Simulation summary

Compound	Space group	experiment	Theory	Calculated E_gap [eV]
BiO6PtTe	P-31c, no. 163	-	HSE	0.0
ZnV2O6	Amm2	ZnV2O6 (C2/m): band gap = 2.09 eV (powder, diffuse reflectance)	HSE	3.3
F5NiRu	C2/c, no. 15	-	HSE	2.6
Ba5Bi2Sb	Pbam, no. 55	-	HSE	0.0
C7H13NO2	P-1, no. 2	-	HSE	6.7
Mg3Ru2IrSn3	P-62m	-	r²SCAN	0.0
Mn2N6Pu3	I4/mmm, no. 139	-	r²SCAN	0.0
BeLa3S7Sc	P6_3, no. 173	-	HSE	2.0